According to r2SCAN+rVV10, Zn2As (P4/nmm) has a density of states within about 0.2 eV of the Fermi level of 0.298 states/eV per atom.

At the DFT (r2SCAN) level, pyrite-type ZnO2 shows a volume of 9.6 Å³ per atom.

According to DFT (r2SCAN), NiTe (R-3m, #166) (uniaxial [1-100] strain of +1%) has a density of states within about 0.2 eV of the Fermi level of 0.660 states/eV per atom and a mean Fermi velocity of 5.162 10⁵ m/s.

According to DFT (r2SCAN), CoPtCu10 (C2/m, #12) (external pressure of 6 GPa) has a longest distance from Pt to its first shell of neighbours of 2.566 Å and a change in volume of -3.194 %.

According to MACE-MPA-0 (machine-learned potential), Ta2Nb3C2N3 (P-6m2, #187) has a lowest optical phonon at the zone centre (negative if imaginary) of 59.80 cm⁻¹.

At the MACE-MPA-0 (machine-learned potential) level, Ag2TeI4 (I4/m) (+1.6% biaxial strain in the (100) plane) shows a lowest optical phonon at the zone centre (negative if imaginary) of 30.13 cm⁻¹.

According to MACE-MPA-0 (machine-learned potential), Ca4Ga6O13 (I-43m, #217) has a shear modulus (Hill average) of 25.47 GPa, a Young's modulus (Hill average) of 69.16 GPa, an elastic constant C11 of 110.5 GPa, an elastic constant C12 of 66.28 GPa, an elastic constant C44 of 27.99 GPa and a Poisson's ratio (Hill average) of 0.358.

At the r2SCAN+D3(BJ) level, ZrTe2 (R-3m) (+1% biaxial strain in the (0001) plane) shows a strain normal to the (0001) plane of -0.503 %.

According to DFT (PBEsol), Sn2GeSi (P-4m2) has a lowest optical phonon at the zone centre (negative if imaginary) of 54.71 cm⁻¹.

At the DFT (r2SCAN) level, α-Zn2V2O7 shows a calculated band gap of 2.80 eV.

According to PET-MAD-S 1.6 (machine-learned potential), Ga6AlBi7 (R3m) (remark: metallic, and in good metals electrons carry most of the heat; the lattice part leaves out scattering by electrons, so may be too high) has a lowest optical phonon at the zone centre (negative if imaginary) of 19.11 cm⁻¹, a mean lattice thermal conductivity at 300 K of 16.32 W/(m K), a lattice thermal conductivity across the c axis at 300 K of 17.16 W/(m K), a lattice thermal conductivity along the c axis at 300 K of 14.63 W/(m K) and a mean lattice thermal conductivity at 300 K with a single isotope of each element of 16.39 W/(m K).

According to DFT (PBEsol), zincblende MgTe ((001) biaxial strain, ε = +2.4%) has a lowest optical phonon at the zone centre (negative if imaginary) of 229.0 cm⁻¹, a mean electronic relative permittivity of 5.669, a long-wavelength refractive index (mean over directions) of 2.381 and a birefringence (extraordinary less ordinary index) of -0.021.

According to PET-MAD-S 1.6 (machine-learned potential), LaInSi2 (P-3m1) (remark: without LO-TO splitting) has a highest zone-center phonon of 299 cm⁻¹.

According to hybrid DFT (HSE06), LaInO3 (P63/mmc, #194) ((0001) biaxial strain, ε = +1.2%) has a volume of 15.8 Å³ per atom. Experiment gives unstrained LaInO3 (Pnma) a volume of 13.97 Å³/atom (295 K, diffraction).

At the hybrid DFT (HSE06) level, ZrTiAu8 (P4/m) shows a lowest optical phonon at the zone centre (negative if imaginary) of 53.93 cm⁻¹.

At the r2SCAN+D3(BJ) level, Zr3SeS5 (R3) (+1% biaxial strain in the (0001) plane, other dimensions held) (remark: without LO-TO splitting) shows a highest zone-center phonon of 316 cm⁻¹.

At the DFT (PBEsol) level, Ga3AlP3Sb (R3m, #160) shows a bulk modulus of 72 GPa.

At the rSCAN level, Rb3KS2 (P-4m2, #115) shows a hole mass (harmonic mean over directions) of 2.724 m_e.

According to DFT-LDA, NbAs (I41md, #109) (+2% equibiaxial strain in (110), other strain components zero) has a lowest optical phonon at the zone centre (negative if imaginary) of 144.4 cm⁻¹.

At the DFT (PBEsol) level, Mo2C (P-3m1, #164) shows a density of states within about 0.2 eV of the Fermi level of 0.472 states/eV per atom and a mean Fermi velocity of 6.392 10⁵ m/s.

According to DFT (r2SCAN), K2AgI2Br (Immm, #71) (cell parameters taken from K2NaI2Br) has a mean distance to the nearest neighbour of 3.172 Å and a mean distance from the Ag site to its 6 nearest neighbours of 3.218 Å.

At the DFT-LDA level, Ti6Al2N (P-3m1) shows a density of states within about 0.2 eV of the Fermi level of 1.116 states/eV per atom.

According to hybrid DFT (HSE06), Sr2BaAl (P4mm, #99) has a density of states within about 0.2 eV of the Fermi level of 0.602 states/eV per atom, a mean Fermi velocity of 3.515 10⁵ m/s, a shear modulus (Hill average) of 11.20 GPa, a Young's modulus (Hill average) of 27.13 GPa, an elastic constant C11 of 32.43 GPa and an elastic constant C12 of 6.17 GPa.

According to DFT (r2SCAN), HfSH2 (R3m, #160) (cell parameters taken from HfSeH2) has a lowest optical phonon at the zone centre (negative if imaginary) of 225.2 cm⁻¹.